| compound | space group | method | heat of formation [eV per atom] | expt. |
|---|---|---|---|---|
| Li2BaSiS4 | No. 121 | r²SCAN+rVV10 | -1.60 | - |
| CaZnO2 | Pmc21 | HSE06 | -2.18 | - |
| Zn2PI | No. 122 | r2SCAN | -0.46 | - |
| SrCo2(AsO4)2 | No. 147 | r²SCAN+U | -1.80 | - |
| NiAsO3 | No. 162 | r²SCAN+U | -1.31 | - |
| Ca2Si5N8 | No. 9 | r²SCAN+rVV10 | -1.47 | - |
| Pd5SnP | No. 123 | r2SCAN | -0.55 | - |
| NiRh2Zn3 | No. 123 | r2SCAN | -0.39 | - |
| Cu2InS3 | No. 43 | r2SCAN | -0.54 | - |
| Ag3PS4 | No. 31 | HSE06 | -0.28 | - |
| Hg2CdSe2S | No. 44 | r²SCAN+rVV10 | -0.39 | - |
| alpha-Li3AlH6 | - | r2SCAN | -0.34 | formation enthalpy -311 kJ/mol (most negative of the experimental literature values in a review) |
| Ag2HgO2 | No. 96 | HSE06 | -0.14 | - |
| Zr3C2Bi | No. 194 | r2SCAN | -0.86 | - |
| Ca4YO(BO3)3 | No. 8 | r2SCAN | -3.24 | - |
| CoPd2 | No. 71 | r2SCAN | 0.01 | - |
| Y2PPo | No. 141 | r2SCAN | -1.48 | - |
| Na2Al2O(BO3)2 | P-31c | HSE06 | -2.67 | - |
| TlAsO4 | I41/a | r²SCAN+rVV10 | -1.20 | - |
| NaScCl4 | Pbcn | r2SCAN | -2.33 | - |
| CaRhP | Pnma | r²SCAN+rVV10 | -1.06 | - |
| PbIn2O5 | No. 63 | r2SCAN | -1.47 | - |
| Hf3C2S | No. 194 | r2SCAN | -1.36 | - |
| Cu2ZnSiTe2Se2 | Fmm2 | r²SCAN+rVV10 | -0.31 | - |